Simulation summary

r2SCAN meta-GGA predicts that Ti5Ni2Zn4 (I4/mmm) has a mean atomic volume of 14.5 Å3/atom. r2SCAN meta-GGA predicts that SmAg4Cd2 (I4/mmm) has a mean atomic volume of 20.3 Å3/atom. r2SCAN+U+rVV10 gives CsMn4Cl9 (I41/a) a mean atomic volume of 24.7 Å3/atom. r2SCAN meta-GGA gives AgBSe2 (I-42d) a mean atomic volume of 19.1 Å3/atom. r2SCAN+rVV10 predicts that Sr2GaTaO6 (strontium gallium tantalate) (I4/m) has a mean atomic volume of 12.2 Å3/atom. Experimentally, it has a volume of 12.27 Å³/atom (298 K, diffraction). r2SCAN meta-GGA predicts that Na4MnO4 (P-1) has a mean atomic volume of 13.2 Å3/atom. r2SCAN meta-GGA gives YNi27Si26 (Pm-3m) a mean atomic volume of 11.3 Å3/atom. r2SCAN meta-GGA gives ordered Zr0.8Ti0.2N (C2/m) a mean atomic volume of 11.6 Å3/atom. r2SCAN meta-GGA gives NbFeAl (Amm2) a mean atomic volume of 14.5 Å3/atom. r2SCAN meta-GGA gives Cu2ZnSiS4 (copper zinc silicon sulfide) (Pc) a mean atomic volume of 17.9 Å3/atom. When Cu2ZnSiS4 (Pmn21) is measured, the volume is 18.26 Å³/atom (296 K, diffraction). r2SCAN meta-GGA predicts that Sr2AgGe2 (C2/m) has a mean atomic volume of 26.7 Å3/atom. r2SCAN meta-GGA gives BaLaCuTe3 (Cmcm) a mean atomic volume of 33.9 Å3/atom. When BaLaCuTe3 (Pnma) is measured, the volume is 32.60 Å³/atom (diffraction).